First-principles data

[r²SCAN] barium beryllium fluoride (BaBeF4) (space group I41/a): calculated band gap = 8.45 eV
[HSE] ZnBeSe2 (space group P63mc): calculated band gap = 3.31 eV
[r2SCAN+U] fluorite-type FeF2: calculated band gap = 3.11 eV
[GGA-PBE] barium lutetium fluoride (Ba2Lu3F13) (space group C2/m): calculated band gap = 6.36 eV
[DD-r2SCANH] Sc(OH)3 (space group R-3): calculated band gap = 8.97 eV
[GGA-PBE] cesium thallium lutetium fluoride (CsTl2LuF6) (space group Pc): calculated band gap = 4.55 eV
[HSE] strontium nickel tungsten oxide (Sr2NiWO6) (space group I4/m): calculated band gap = 4.06 eV; vs expt.: band gap 3.17 eV (powder, diffuse reflectance)
[HSE] Na2(HSO4)2·H2O (space group P1): calculated band gap = 7.39 eV
[r²SCAN] nickel titanium sulfide (NiTi2S4) (space group C2/m): calculated band gap = 0.00 eV
[GW (G₀W₀@r2SCAN)] PdSe2Br6 (space group P-1), start: r²SCAN: calculated band gap = 2.44 eV
[r²SCAN] intermetallic CsPd3TlPb4 (space group P6/mmm): calculated band gap = 0.00 eV
[r²SCAN] intermetallic Ca4Pd5Au3 (space group P2/m): calculated band gap = 0.00 eV
[HSE] strontium indium iodide (SrInI3) (space group Cmcm): calculated band gap = 3.48 eV
[r²SCAN] Sc2NiAl4Si3 (space group P-3m1): calculated band gap = 0.00 eV
[HSEsol] CdAlGeN3 (space group Cc): calculated band gap = 2.72 eV
[r²SCAN] sodium manganese nitride (Na2MnN2) (space group Ibam): calculated band gap = 0.64 eV